Simulation summary

| formula | space group | system | theory | remark | volume [Å³/atom] | experiment |
|---|---|---|---|---|---|---|
| GaAlSb2 | R3m | - | MACE-MPA-0 (machine-learned potential) | - | 29.9 | - |
| CsH2K | R-3m | - | PBEsol | - | 26.0 | - |
| HgNSbTi | P3m1 | - | PBE | - | 24.5 | - |
| AlB7P8 | Pmm2 | pressure: 2 GPa | rev-vdW-DF2 | - | 15.9 | - |
| Cd4S3Se | R-3m | - | PET-MAD-S 1.6 (machine-learned potential) | - | 20.9 | - |
| tetradymite-type Sb2SeTe2 | - | - | LDA | - | 28.7 | volume 30.32 Å³/atom (302 K, diffraction) |
| N3NbTa5 | Cm | (001) plane strained biaxially by +2% | LDA | - | 13.2 | - |
| As3Nb2P5W2 | Cm | uniaxial strain ∥ [010]: +1% | PET-OMat-S (machine-learned potential) | - | 16.6 | - |
| TaNbS8 | P422 | - | r2SCAN | - | 18.9 | - |
| AlB2-type B2Nb | - | uniaxial strain ∥ [0001]: -2% | SevenNet-l3i5 (machine-learned potential) | - | 9.3 | - |
| Ga4As3P | P-43m | - | PET-OMat-S+D3(BJ) (machine-learned potential) | - | 22.2 | - |
| O4PbSr2 | Pbam | uniaxial strain ∥ [100]: -1.5% | PBEsol | - | 15.5 | unstrained O4PbSr2 (Pbam): volume 15.47 Å³/atom (diffraction) |
| Co2Ni2Pd | R-3m | pressure: 20 GPa | PBEsol | - | 10.6 | - |
| Ir5Ru3 | Amm2 | (001) plane strained biaxially by +2.4% | PBEsol | - | 14.2 | - |
| CuIr | P-6m2 | - | PBEsol | - | 13.1 | - |
| Co2NiRuSi8 | C2/m | (100) plane strained biaxially by -1% | PET-OMat-S (machine-learned potential) | - | 13.5 | - |
| CN4Zr5 | C2/m | (100) plane strained biaxially by +2% | MACE-MPA-0 (machine-learned potential) | - | 12.7 | - |
| NTa | P63mc | - | MACE-MPA-0 (machine-learned potential) | doubtful: it relaxed to a cell whose proportions differ from the given one's by over 8% | 12.7 | NTa (P6/mmm): volume 11.31 Å³/atom (diffraction) |
| C2Pb3Si3 | P3m1 | - | LDA | - | 18.1 | - |
| AuCdSn2 | P-6m2 | uniaxial strain ∥ [11-20]: -2.4% | PBE | - | 25.8 | - |
| GeO8Si3 | C2/m | - | PET-OMat-S (machine-learned potential) | - | 8.4 | - |
| MgHg4S5 | I-4 | +1.5% uniaxial strain along [110] | PBEsol | - | 24.9 | - |
| 4H-Au | - | - | PBEsol | doubtful | 17.0 | Au (Fm-3m): volume 16.96 Å³/atom (diffraction) |
| zinc-blende FeN | F-43m | pressure: 3 GPa | MACE-MPA-0 (machine-learned potential) | - | 9.4 | FeN (F-43m) at ambient pressure: volume 9.99 Å³/atom (diffraction) |